Simulation summary

We ran DFT-PBE on C49 TiSi2 (Cmcm) and found that its bulk modulus is 130 GPa. In the lab, TiSi2 (Fddd) shows a bulk modulus of 148.9 GPa (single crystal, Hill average of Nakamura's measured elastic constants). When KLaCuO5C (P4bm, #100) is calculated with DFT-r2SCAN, the calculated band gap is 0.50 eV. We ran optB86b-vdW on hexagonal GeSb4Te7 and found that its energy of formation is -0.12 eV per atom. In the lab, it shows a formation enthalpy of -135.32 kJ/mol (layered tetradymite-like, 298 K, silver-saturated, extrapolated from 455-505 K, EMF of galvanic cells). When Sc3Fe4AlGe (I212121) (transition: Curie) is calculated with PBE force theorem, mean field, the mean-field Curie temperature by the force theorem is 939 K. When Tl2MnCl5 (P4/mmm) is calculated with r2SCAN+U+rVV10, the volume is 28.2 Å³ per atom. When RuSrSbO6 (P-31m, #162) is calculated with DFT-r2SCAN, the density is 5.30 g/cm³, the energy above competing phases is 1 meV/atom and the cohesive energy is 4.95 eV/atom. When alpha-Li3BO3 is calculated with r2SCAN+rVV10, the shear modulus is 46 GPa. We ran DFT-r2SCAN on MoLi2O4 (I-42m, #121) and found that its energy of formation is -2.26 eV per atom. When MoLi2O4 (R-3) is measured, the formation enthalpy is -1520 kJ/mol (298.15 K, National Bureau of Standards evaluation of thermochemical measurements). When TaMgLaBaO6 (F-43m, #216) is calculated with DFT-HSE06, the volume is 13.0 Å³ per atom. When Mn3Pr4GeO12 (P-1, #2) is calculated with r2SCAN+U (remark: 4f moments left out), the net moment is 0.65 μB per atom. When cubic CsPbBr3 (Pm-3m) is calculated with DD-r2SCANH with spin-orbit coupling, the calculated band gap is 1.56 eV. When Fe3Ge2B (P6/mmm) is calculated with DFT-r2SCAN, the volume is 12.8 Å³ per atom. We ran DFT-PBE on SnIr2U2Ge3 (Immm, #71) and found that its calculated band gap is 0.00 eV. When CuSr5F12 (C2/m, #12) is calculated with DFT-r2SCAN (remark: the magnetic order is undecided), the net moment is 0.06 μB per atom. When Os3Ta3SiB2 (P-62m, #189) is calculated with DFT-r2SCAN, the energy of formation is -0.49 eV per atom. When SbAsP2Se6 (P1, #1) (spin-paired calculation) is calculated with vdW-DF-cx, the energy of formation is -0.07 eV per atom. We ran DFT-r2SCAN on Sr2TeCl2 (P-3m1, #164) and found that its energy of formation is -2.52 eV per atom. When CoO2H (C2/m, #12) is calculated with DFT-r2SCAN, the volume is 7.6 Å³ per atom. In the lab, CoO2H (P63/mmc) shows a volume of 7.77 Å³/atom (diffraction). When MgNa2GeS4 (I-4, #82) is calculated with DFT-r2SCAN, the density is 2.37 g/cm³ and the cohesive energy is 3.60 eV/atom. When HfLuN (P4/nmm, #129) is calculated with DFT-r2SCAN, the volume is 16.5 Å³ per atom. When InSc2KTe4 (P2/m, #10) is calculated with r2SCAN+rVV10, the energy of formation is -1.24 eV per atom. When HgBaO2 (R-3m, #166) is calculated with G0W0@r2SCAN, before the exciton, the calculated band gap by G0W0, before the exciton is 4.61 eV. When FeNiF6 (P4/mmm, #123) is calculated with r2SCAN+U, the volume is 13.6 Å³ per atom. When ScLiCl3 (Fddd, #70) is calculated with DFT-r2SCAN, the volume is 21.0 Å³ per atom. When Al4ZnCo2 (C2/m, #12) is calculated with DFT-r2SCAN, the volume is 13.8 Å³ per atom. When KBO2 (Cmc2_1, #36) is calculated with DFT-HSE06, the calculated band gap is 5.83 eV. We ran DFT-PBEsol on TlKO2 (R-3m, #166) and found that its net moment is 0.00 μB per atom. When Tl2HgO2 (Pbam) is calculated with rev-vdW-DF2, the density is 7.85 g/cm³ and the energy above competing phases is 188 meV/atom. When Cs3P11 (Pbcn) is calculated with DFT-HSE06, the energy of formation is -0.40 eV per atom. We ran DFT-r2SCAN on CrFe2MgO6 (Pna2_1, #33) and found that its energy of formation is -2.04 eV per atom. We ran DFT-r2SCAN on Be4RuSi (F-43m, #216) and found that its energy of formation is -0.39 eV per atom. When Ru2BaO6 (P-31m, #162) is calculated with DFT-HSE06, the calculated band gap is 2.20 eV.